Computed values

Al2 Si2 Y1 (space group P-3m1, trigonal) by r²SCAN -> lattice constant a 4.179 angstrom, cell parameter along the c axis 6.616 angstrom; vs experimental value: a = 4.195, c = 6.581 Å (diffraction)
the gas-phase ion-pair formation e⁻ + GaMe2(NMe2) → GaMe(NMe2)⁺ + CH3⁻ + e⁻ by r2SCAN-D4//ωB97X-D3(BJ) (remark: not checked against measurements) -> 0 K thermochemical threshold energy 9.35 eV
Ti on Zr's site in a stack of orthorhombic Hf0.5Zr0.5O2 between TiN(111) electrodes, 2.8 Å from the electrode's outer plane at interface 1, at a site bonded to 6 O, 6.3×10¹³ per cm² by LAK (remark: one site in one model; includes another atom's leaving its site; the oxide holds a little charge at the Fermi level; only its sign was checked against measurements) -> electron barrier shift (positive for an increase in effective work function) 0.06 eV
Ga1 In1 O4 Zn1 (space group R3m, rhombohedral), substitutional Fe on the Zn site, ordered model, q = +2, spin moment 4 μB, without phonon-carrier scattering, n_def = 1×10²⁰ cm⁻³ by PBEsol (partly with r2SCAN force constants) + T-matrix and Boltzmann transport (remark: the same calculation in r2SCAN missed its lab check on dopants that give free carriers; the defect's scattering is probably a little low; leaves out scattering by the defect's spin or reorientation; the real, disordered material conducts heat much less well) -> in-plane (⊥ c) lattice thermal conductivity at 300 K 20.5 W/(m·K), c-axis lattice thermal conductivity κL at 300 K 16.1 W/(m·K)